DFT results

tetragonal MnCo4Ni3 (space group P-4m2, #115), +3% biaxial strain in the (100) plane | PBEsol | net magnetization: 1.4 μB per atom
tetragonal K2MgNi4Ge3 (space group I4/mmm, #139) | PBE | net magnetization: 0.0 μB per atom
tetragonal Fe2PtNi9 (space group P4/mmm, #123), +1% biaxial strain in the (001) plane | vdW-DF-C09 | net magnetization: 0.9 μB per atom
rhombohedral MnMgSe2 (space group R3m, #160) | r²SCAN (remark: not the ground state) | net magnetization: 1.2 μB per atom
orthorhombic FeSbO4 (space group Cmmm, #65), +2.4% uniaxial strain along [010], other dimensions held | PBEsol | net magnetization: 0.0 μB per atom
triclinic Mn3CuP2O9 (space group P-1, #2) | r²SCAN | net magnetization: 0.0 μB per atom
CoI2, two-dimensional structure, on the lattice of FeI2 | PBEsol | net magnetization: 0.3 μB per atom
tetragonal Fe6CoPt (space group P4/mmm, #123), +1% biaxial strain in the (001) plane, other dimensions held | PBEsol | net magnetization: 2.3 μB per atom
Pd3AgCoIn (space group P3m1) | PBEsol | net magnetization: 0.3 μB per atom
CuAl2-type CrSb2, spins alternating (100) planes | PBEsol | net magnetization: 0.0 μB per atom; vs measured: CrSb2 (I4/mcm): saturation moment per atom = 0.4 μB (saturation moment)
monoclinic CdNi3O4 (space group C2/m, #12) | PBE | net magnetization: 0.0 μB per atom
tetragonal VWO5 (space group I4mm, #107) | PBEsol | net magnetization: 0.0 μB per atom
CdI2-type FeBr2, on the lattice of CoBr2 | LDA | net magnetization: 1.3 μB per atom; vs measured: unstrained FeBr2 (P-3m1): saturation moment per atom = 1.416 μB (in a saturating field, 4.2 K, magnetization above the metamagnetic transition at 3.15 T)
orthorhombic Fe2AsO5 (space group Imma, #74) | PBEsol | net magnetization: 0.0 μB per atom
hexagonal TaW2ReSe8 (space group P-6m2, #187) | PBE+D3(BJ) | net magnetization: 0.0 μB per atom
trigonal ZrVS4 (space group P-3m1, #164) | PBE+D3(BJ) | net magnetization: 0.2 μB per atom